Computed values

## ordered Ge₀.₇₅Si₀.₂₅ (P3m1)
PBE+D3(BJ) results
remark: without LO-TO splitting
top zone-centre optical mode: 397 cm-1

## IrCoCu4Al6 (P2/m), at 8 GPa
GGA-PBEsol results
cell parameter a: 4.821 Å
b: 4.629 Å
length of lattice vector c: 6.916 Å
density ρ: 7.181 g cm⁻³
mean nearest-neighbor separation: 2.445 Å
minimum first-shell distance around Cu: 2.307 Å

## TaNb₂C₃ (C2/m), C2/m order with 50% unlike pairs
r²SCAN results
E_f: -0.60 eV per atom

## InGaSe2 (I4/mcm), +0.8% uniaxial strain along [100]
LDA results
atomic volume: 23.6 Å3/atom

## Ge₃C (Cm)
PET-MAD-S 1.6 (machine-learned potential) results
atomic volume: 16.9 Å3/atom

## MgCdHf₂O₆ (R3), +1.12% shear strain between [0001] and [11-20]
GGA-PBEsol results
ΔE vs. the undeformed cell: 0.238 meV atom⁻¹
tangential stress: 0.564 GPa

## Sc₃Si₂N₃O₄ (I-4m2), at 2.5 GPa
MACE-MPA-0 (machine-learned potential) results
atomic volume: 9.7 Å3/atom

## ZrVO₄ (Pmc2₁)
GGA-PBEsol results
E_f: -2.80 eV per atom

## hcp copper (P6₃/mmc), +0.8% biaxial strain in the (0001) plane
GGA-PBEsol results
density of states within about 0.2 eV of the Fermi energy: 0.320 states/eV per atom
average vF: 10.00 10⁵ m/s
ΔE vs. the undeformed cell: 1.164 meV atom⁻¹
average of the two in-plane principal stresses (tension taken as positive): 2.483 GPa

## BaCo₂Bi₂O (P4/mmm)
GGA-PBE results
E_f: -0.30 eV per atom

## Hf₄SSe₆Te (Pm), +2.4% biaxial strain in the (001) plane
PET-MAD-S 1.6+D3(BJ) (machine-learned potential) results
atomic volume: 26.4 Å3/atom

## ordered GeS₀.₅Se₀.₅, freestanding sheet, +4% uniaxial strain along a shortest lattice vector, other dimensions held
GGA-PBEsol results
conduction band minimum below the vacuum level: 3.62 eV

## ordered In₀.₄Ga₀.₆Sb (Imm2), -3.6% uniaxial strain along [100]
r²SCAN results
distance from gallium to the furthest atom in its first coordination sphere: 2.669 Å
average transverse strain: 0.884 %

## Zr3Si3N8 (P-6)
GGA-PBE results
G_VRH: 37.31 GPa
Young's modulus (Voigt–Reuss–Hill average): 102.9 GPa
C11: 194.3 GPa
C12: 134.9 GPa
C13: 81.51 GPa

## TaWC₂ (R-3m), +3.6% uniaxial strain along [0001], other dimensions held
GGA-PBEsol results
calculated band gap: 0.00 eV

## ZrMoN2 (R-3m)
optB88-vdW results
atomic volume: 11.1 Å3/atom

## cadmium hafnate (CdHfO₃) (Cm)
GGA-PBE results
cell parameter a: 13.88 Å
b: 3.305 Å
length of lattice vector c: 5.621 Å
density ρ: 8.727 g cm⁻³
mean nearest-neighbor separation: 2.112 Å
interaxial angle β in the conventional cell: 90.26 deg

## ZrGeSi₂O₈ (P3m1)
r²SCAN results
atomic volume: 20.7 Å3/atom

## CdZn3STe3 (Pmm2)
r²SCAN+rVV10 results
me*: 0.12 m₀

## Cd5SeTe4 (I-4), +4.5% uniaxial strain along [110]
LDA results
calculated minimum vertical band gap: 0.392 eV
experiment: unstrained Cd5SeTe4 (alloy, F-43m): band gap 1.43 eV (photoluminescence)

## Sr₂Hg₄CdIn (R-3m), +1.6% uniaxial strain along [1-100]
vdW-DF-cx results
atomic volume: 24.9 Å3/atom

## tungsten diselenide (WSe₂), freestanding sheet, +1% biaxial strain in its plane
r²SCAN+rVV10 results
calculated band gap: 1.56 eV

## Nb₃AsP₂ (Cm), Cm order with 50% unlike pairs
GGA-PBE results
remark: doubtful: it includes the strain energy of another functional's geometry
relative energy vs. the Cm ordering with 25% heteroatomic pairs: 3.583 meV atom⁻¹

## Ag₃In₃Bi₂ (Pmm2), at 4 GPa
GGA-PBE results
cell parameter a: 4.434 Å
b: 6.094 Å
length of lattice vector c: 6.946 Å
density ρ: 9.608 g cm⁻³
mean nearest-neighbor separation: 2.928 Å
average Bi-site bond length (10 nearest neighbors): 3.288 Å

## Sn₂OF₂ (C2/m)
rev-vdW-DF2 results
atomic volume: 18.7 Å3/atom
experiment: volume 18.87 Å³/atom (diffraction)

## ZrSiC₂ (P3m1), P3m1 order with 25% unlike pairs
rSCAN results
remark: doubtful: it includes the strain energy of another functional's geometry
energy relative to the P63mc ordering: -36.18 meV atom⁻¹

## K2NaCl3 (I4/mmm), -3% biaxial strain in the (001) plane, other dimensions held
WC results
harmonic mean of the directional hole effective masses: 1.733 m₀

## In₄Te₂SeS (Fmm2), +1% biaxial strain in the (010) plane
LDA results
atomic volume: 28.1 Å3/atom

## AgGaOS (P3m1), at 2.5 GPa
GGA-PBEsol results
density of states within about 0.2 eV of the Fermi energy: 0.367 states/eV per atom

## In2CS (P3m1)
PET-OMat-S (machine-learned potential) results
minimum optical phonon frequency ω_min at the Γ point (imaginary modes negative): 68.86 cm-1

## YScAlInN4 (Cm), +2.4% uniaxial strain along [001]
GGA-PBE results
remark: doubtful
harmonic mean of the directional hole effective masses: 0.484 m₀

## InGa2Al2As5 (I-4m2), +1% biaxial strain in the (001) plane
revPBE results
harmonic mean of the directional hole effective masses: 0.068 m₀
ΔE vs. the undeformed cell: 1.435 meV atom⁻¹
average of the two in-plane principal stresses (tension taken as positive): 0.915 GPa